We ran r2SCAN meta-GGA on Ti₃Fe₅RuSiGe₂ (space group Cm) and found that its B_0 is 239 GPa.

When a neutral W-on-Nb antisite in Nb3W5 (space group Im-3m) (32-atom cell) is calculated with OFR2, the electronic DOS in a window of about ±0.4 eV centered on the Fermi energy is 0.501 states/eV per atom.

We ran rVV10 on a two-dimensional crystal of Ag₂RhCl₆ (space group R3̄) (2 ML) and found that its energy of cleavage is 0.34 J m⁻².

We ran r2SCAN meta-GGA on GaSi₂GeC₃N (space group Pm) and found that its orientationally averaged effective hole mass (harmonic average) is 0.554 mₑ, its Voigt–Reuss–Hill shear modulus is 167.2 GPa, its VRH Young's modulus is 396.8 GPa, its energy relative to the composition-weighted average of GaSi₃C₃N and GaGe₃C₃N in their Pm forms is -13.46 meV per atom, its Voigt-Reuss-Hill Poisson ratio ν_VRH is 0.187 and its Vickers hardness H_V from an empirical formula is 25.25 GPa.

We ran PET-OMat-S (machine-learned potential) on Y at the Sc position (Y_Sc) in Sc₂SbBi (space group P6₃/mmc) (sublattice concentration 1/16) and found that its energy of substitution is -0.31 eV.

We ran DFT (PBEsol) on the (010) surface of RbVO3 (space group Pbcm) (22.6 Å film) and found that its electron affinity is 3.44 eV.

When a neutral In-site vacancy (V_In) (site 5 of 7) in ordered In₀.₈₇₅Al₀.₁₂₅P₀.₁₂₅As₀.₈₇₅ (space group Pmm2) (32-atom host supercell, chemical potentials taken from the elemental phases) is calculated with vdW-DF-cx (remark: doubtful: it includes the strain energy of another functional's geometry), the defect formation enthalpy ΔH_f is 3.48 eV.

When Sn6PbGeSi4 (space group C222) is calculated with DFT (PBEsol) (remark: doubtful: it relaxed to a cell whose proportions differ from the given one's by over 8%), the electronic DOS in a window of about ±0.4 eV centered on the Fermi energy is 0.080 states/eV per atom and the energy relative to the composition-weighted average of Sn₃GeSi₂ and Sn₃PbSi₂ in their I4̄m2 forms is 4.667 meV per atom.

When a neutral Cs-on-K antisite (Cs_K) in CsK₂PdF₅ (space group P4/mbm) (36-atom supercell) is calculated with DFT (PBEsol), the calculated maximum gap around the Fermi energy is 2.235 eV and the calculated ε(lowest unoccupied) − ε(highest occupied) is 2.235 eV.

We ran MACE-MPA-0 (machine-learned potential) on a neutral Mn-on-Co antisite (Mn_Co) (site 4 of 5) in Mn₂FeCo₅B₄ (space group Cm) (36-atom host supercell, chemical potentials taken from the elemental phases) and found that its defect formation enthalpy ΔH_f is -0.31 eV.

We ran r2SCAN meta-GGA on a neutral Sr interstitial in Sr4Zn2AlSi5 (space group P-6m2) (36-atom cell) and found that its electronic DOS in a window of about ±0.4 eV centered on the Fermi energy is 0.341 states/eV per atom.

We ran DFT (PBEsol) on Pd6CuAl2 (space group Fmmm) and found that its electronic DOS in a window of about ±0.2 eV centered on the Fermi energy is 0.343 states/eV per atom, its Voigt–Reuss–Hill shear modulus is 63.33 GPa, its VRH Young's modulus is 170.4 GPa, its Voigt-Reuss-Hill Poisson ratio ν_VRH is 0.345, its longitudinal wave velocity of the polycrystalline aggregate is 5.164 km s⁻¹ and its transverse acoustic velocity v_T in polycrystalline form is 2.510 km s⁻¹.

We ran r2SCAN+rVV10 on a neutral Fr-site vacancy (V_Fr) in FrRbMnF₆ (space group F4̄3m) (36-atom supercell) and found that its net spin magnetic moment per cell is 11 Bohr magnetons and its maximum local spin moment is 2.412 Bohr magnetons.

We ran vdW-DF2 on a neutral Zn-site vacancy (V_Zn) (site 2 of 2) in SrPd₂Zn (space group C2/m) (36-atom host supercell, chemical potentials taken from the elemental phases) (remark: doubtful: it includes the strain energy of another functional's geometry) and found that its defect formation enthalpy ΔH_f is 0.50 eV.

When Sb at the Bi position (Sb_Bi) in kawazulite (Bi₂Te₂Se) (sublattice concentration 1/14) is calculated with optB88-vdW, the calculated maximum gap around the Fermi energy is 0.281 eV and the calculated ε(lowest unoccupied) − ε(highest occupied) is 0.281 eV. Measurements on Bi2Te2Se (R-3m) find a band gap of 0.3 eV (n-type).

When a neutral Ir-site vacancy (V_Ir) (site 1 of 3) in RuIr₅ (space group Cmmm) (36-atom supercell, Ru-rich conditions) is calculated with DFT (PBEsol) (remark: doubtful), the defect formation enthalpy ΔH_f is 2.77 eV.

We ran PET-OMAD-S+D3(BJ) (machine-learned potential) on BiI₂Br (space group P1) and found that its B_0 is 16 GPa.

We ran r2SCAN+D4 on a neutral Cd vacancy in Cs2CdS2 (space group Ibam) (50-atom cell) and found that its calculated maximum gap around the Fermi energy is 2.868 eV and its calculated ε(lowest unoccupied) − ε(highest occupied) is 0.000 eV.

We ran PET-OMAD-S (machine-learned potential) on Ge at the Sb position (Ge_Sb) (site 1 of 2) in Sr₈Sb₅Te (space group I4̄) (sublattice concentration 1/10) and found that its energy of substitution is 1.95 eV.

When Hg₂Zn₄S₅Se (space group P3m1) is calculated with r2SCAN meta-GGA, the a-axis length is 3.944 Å and the c-axis lattice parameter is 19.69 Å.

When the (110) surface of Ta4WMn5 (space group P4/mmm) (8.5 Å film) is calculated with HSE06 hybrid DFT (remark: doubtful: it includes the strain energy of another functional's geometry), the surface energy γ is 3.57 J m⁻².

We ran HSE06 hybrid DFT on Zr₄Ag (space group I4/mmm) and found that its electronic DOS in a window of about ±0.4 eV centered on the Fermi energy is 0.802 states/eV per atom.

We ran HSE06 hybrid DFT on a slab cut parallel to the (110) plane of Co₂PtNi₂ (thickness: approx. 7 Å, indexing: ordered cell) (remark: doubtful: the cells may be in different spin or electronic states, so their differences needn't come from the stated change) and found that its net magnetic moment μ is 1.22 Bohr magnetons per atom.

We ran vdW-DF-C09 on a (100)-oriented surface of MgAg₈In₂ (space group C2/m) (14.3 Å thick) (remark: doubtful: it includes the strain energy of another functional's geometry) and found that its surface energy γ is 1.21 J m⁻².

When Ca substituting for Y (next to 4 Au and 4 Ga) in Y3Au2Ga (space group P4/mmm) (1 in 12) is calculated with HLE17, the electronic DOS in a window of about ±0.4 eV centered on the Fermi energy is 0.782 states/eV per atom.

We ran DFT (PBEsol) on Zn at the Cd position (Zn_Cd) in Cd₂MnSbO₆ (space group C2/m) (sublattice concentration 1/8) (remark: not the ground state) and found that its calculated maximum gap around the Fermi energy is 0.553 eV and its calculated ε(lowest unoccupied) − ε(highest occupied) is 0.553 eV.

We ran DFT (PBEsol) on Sr₂RhCoSi₂ (space group P4̄m2) and found that its electronic DOS in a window of about ±0.4 eV centered on the Fermi energy is 0.551 states/eV per atom.

We ran DFT (PBEsol) on a neutral Pb-site vacancy (V_Pb) in La₂PbSnO₆ (space group R3) (40-atom host supercell, chemical potentials taken from the elemental phases) and found that its defect formation enthalpy ΔH_f is 2.44 eV.

We ran DFT (PBEsol) on Ba₂SrAl₂As₄ (space group C2/m) and found that its lowest Γ-point phonon frequency excluding acoustic modes (imaginary reported as negative) is 55.57 cm^-1.

When Ca₂CdSb₂ (space group Pnma) is calculated with HSE06 hybrid DFT, the a-axis length is 7.368 Å, the length of lattice vector b is 4.622 Å, the c-axis lattice parameter is 17.64 Å, the mass density is 4.820 g/cm³, the mean nearest-neighbour (NN) spacing is 2.989 Å and the shortest nearest-neighbor distance is 2.845 Å. As measured, it has a = 7.254, b = 4.603, c = 17.521 Å (120 K, diffraction, on the paper's own axes).

We ran PBEsol+D3(BJ) on a two-dimensional crystal of SbTeCl (space group P3m1) (2 ML) (remark: doubtful) and found that its ionization potential (IP) is 6.51 eV.

When W₉Mo₂Si₁₆ (space group P1) (widely separated impurity pair) is calculated with WC (remark: doubtful: it includes the strain energy of another functional's geometry), the pair binding energy (negative = bound) is -0.610 eV.